{"formula": "Ba1 I1 Lu1 O6", "sg": "No. 149", "case": "(0001)-plane biaxial strain: +3%", "xc": "DD-r2SCANH+SOC", "computed lowest direct band-gap energy E_dir [eV]": 5.645}
{"formula": "Ag1 Cl4 Cs5", "sg": "No. 139", "case": "uniaxial [001] strain of +1.6%, laterally clamped", "xc": "PBEsol+D3(BJ)", "computed lowest direct band-gap energy E_dir [eV]": 1.241}
{"formula": "YSF", "sg": "Pnma", "case": "-3% biaxial strain in the (001) plane, other dimensions held", "xc": "M08-SO", "computed lowest direct band-gap energy E_dir [eV]": 6.859}
{"formula": "Se6 Sn2 Ti1", "sg": "No. 12", "case": "cell parameters taken from ZrSn2Se6", "xc": "DFT (r2SCAN)", "remark": "doubtful: the gap is so narrow that the bands may be crossed or inverted", "computed lowest direct band-gap energy E_dir [eV]": 0.319}
{"formula": "Mo1 O8 V2", "sg": "No. 35", "case": "-0.75% [010] uniaxial strain", "xc": "HSE12", "computed lowest direct band-gap energy E_dir [eV]": 3.104}
{"formula": "F6 Sn1 Zr1", "sg": "No. 148", "xc": "hybrid DFT (HSE06)", "computed lowest direct band-gap energy E_dir [eV]": 5.565}
{"formula": "Al2 Ga2 P3 Sb1", "sg": "No. 160", "xc": "evGW@r2SCAN", "computed lowest direct band-gap energy E_dir [eV]": 1.368}
{"formula": "delafossite CuGaO2", "xc": "HISS", "computed lowest direct band-gap energy E_dir [eV]": 4.669, "observed": "CuGaO2 (Pna21): optical gap = 1.47 eV (at an unstated temperature, by diffuse reflectance, on a powder)"}
{"formula": "Al1 O4 V1", "sg": "No. 216", "xc": "rMGGAC", "computed lowest direct band-gap energy E_dir [eV]": 4.562}
{"formula": "Mg1 Se6 Zn5", "sg": "No. 156", "xc": "evGW@r2SCAN", "computed lowest direct band-gap energy E_dir [eV]": 3.145}
{"formula": "Al4 B1 Sb5", "sg": "No. 44", "xc": "N12", "computed lowest direct band-gap energy E_dir [eV]": 0.472}
{"formula": "LiIn2NbO6", "sg": "R3", "xc": "DFT (PBEsol)", "computed lowest direct band-gap energy E_dir [eV]": 2.926}
{"formula": "As1 Bi2 Ca4 Cd2 Sb1", "sg": "No. 8", "xc": "hybrid DFT (HSE06)", "computed lowest direct band-gap energy E_dir [eV]": 0.792}
{"formula": "Cd1 Li1 Na1 O2", "sg": "No. 156", "case": "(11-20)-plane biaxial strain: +1.5%", "xc": "hybrid DFT (HSE06)", "computed lowest direct band-gap energy E_dir [eV]": 2.382}
{"formula": "B3 Ga1 N4", "sg": "No. 156", "xc": "DFT (r2SCAN)", "computed lowest direct band-gap energy E_dir [eV]": 3.619}
{"formula": "B1 Mg3 N3", "sg": "No. 123", "xc": "DFT (LDA)", "computed lowest direct band-gap energy E_dir [eV]": 0.492}
{"formula": "Al1 Au1 O8 Se2", "sg": "No. 12", "xc": "AM05", "computed lowest direct band-gap energy E_dir [eV]": 1.979}
{"formula": "CuScS2", "sg": "I-42d", "xc": "DD-PBE0", "computed lowest direct band-gap energy E_dir [eV]": 2.288, "observed": "CuScS2 (P3m1): smallest direct gap = 2.3 eV (optical absorption)"}
{"formula": "Rb1 S2 Y1", "sg": "No. 166", "xc": "PBE0-1/3", "computed lowest direct band-gap energy E_dir [eV]": 5.338}
{"formula": "Be2 N3 Sb1 Si2", "sg": "No. 5", "xc": "hybrid DFT (HSE06)", "computed lowest direct band-gap energy E_dir [eV]": 2.704, "hole effective mass (harmonic mean over directions) [mₑ]": 0.671}
{"formula": "Fr2 I6 In1 Sc1", "sg": "No. 225", "case": "cell parameters taken from Fr2YInI6", "xc": "DFT (PBEsol)", "computed lowest direct band-gap energy E_dir [eV]": 1.967}
{"formula": "Al1 Ga1 K2 O4", "sg": "No. 10", "xc": "HISS+SOC", "computed lowest direct band-gap energy E_dir [eV]": 7.019, "hole effective mass (harmonic mean over directions) [mₑ]": 1.291, "modulus of rigidity (Hill average) [GPa]": 80.23, "polycrystalline Young's modulus (Hill) [GPa]": 202.2, "ν_VRH": 0.260, "isotropic aggregate VP [km/s]": 7.548}
{"formula": "Cs1 F5 Pb2", "sg": "No. 139", "case": "+0.8% [100] uniaxial strain", "xc": "DFT (PBEsol)", "computed lowest direct band-gap energy E_dir [eV]": 3.583}
{"formula": "Cd2 O3 Sr1", "sg": "No. 164", "xc": "WC", "computed lowest direct band-gap energy E_dir [eV]": 0.756}